Computed values

Task: estimate the PBEsol result for Fe2OSe [R-3m, #166] (remark: not the ground state).
Answer: N(E) within ~0.2 eV of E_F 0.878 states/eV per atom, mean carrier speed at the Fermi energy 2.336 10⁵ m/s, spin polarisation in the vicinity of the Fermi level -43.39 % and max. atomic spin moment m_s 2.904 Bohr magnetons

Q: What does PBEsol give for Ir2GeSi [Pmn21] (-2% uniaxial strain along [100])?
A: The N(E) within ~0.2 eV of E_F is 0.430 states/eV per atom, the strain-induced change in total energy is 1.030 meV per atom and the axial stress under uniaxial loading (tensile positive) is -1.296 GPa.

Q: What does PBEsol+SOC give for WC-type NbN [P-6m2, #187]?
A: The N(E) within ~0.2 eV of E_F is 0.119 states/eV per atom.

Q: What does rSCAN give for YPb3 [Pm-3m, #221] (remark: doubtful)?
A: The N(E) within ~0.2 eV of E_F is 0.519 states/eV per atom.

Q: What does PBE give for Sn2GeGa [Cm, #8]?
A: The N(E) within ~0.2 eV of E_F is 0.423 states/eV per atom and the mean carrier speed at the Fermi energy is 9.362 10⁵ m/s.

Q: What does PBE give for CoNiPI [P3m1, #156] (fixed CoNiPBr cell)?
A: The N(E) within ~0.2 eV of E_F is 0.698 states/eV per atom, the mean carrier speed at the Fermi energy is 3.182 10⁵ m/s, the spin polarisation in the vicinity of the Fermi level is -8.95 % and the max. atomic spin moment m_s is 1.489 Bohr magnetons.

Q: What does PBE give for PtCo2NiSi4 [Pm, #6]?
A: The N(E) within ~0.2 eV of E_F is 0.271 states/eV per atom.

Q: What does PBE give for ZrMoN2 [P-3m1, #164] ((11-20) in-plane biaxial strain of +3%)?
A: The N(E) within ~0.2 eV of E_F is 0.317 states/eV per atom, the strain-induced change in total energy is 35.43 meV per atom and the mean biaxial stress (tension positive) is 16.83 GPa.

Task: estimate the r2SCAN result for Nb6AlIn [Pm-3, #200].
Answer: N(E) within ~0.2 eV of E_F 1.373 states/eV per atom

Task: estimate the PBEsol result for InBPAs [Pmm2, #25] (remark: doubtful).
Answer: N(E) within ~0.2 eV of E_F 0.101 states/eV per atom

Q: What does PW91 give for GeMo3C3Sn [P3m1, #156]?
A: The N(E) within ~0.2 eV of E_F is 0.532 states/eV per atom.

Experiment gives Ta (Im-3m) a shear modulus of 70 GPa, a Young's modulus of 180 GPa (300 K), a C11 of 260.23 GPa (cubic, single crystal, 298 K) and a C12 of 157.4 GPa (single crystal, 300 K).
Q: What does r2SCAN give for bcc Ta?
A: The N(E) within ~0.2 eV of E_F is 1.255 states/eV per atom, the mean carrier speed at the Fermi energy is 6.170 10⁵ m/s, the G_VRH is 72.10 GPa, the Young's modulus (Voigt–Reuss–Hill average) is 193.5 GPa, the elastic stiffness coefficient c11 is 283.4 GPa and the elastic stiffness coefficient c12 is 164.6 GPa.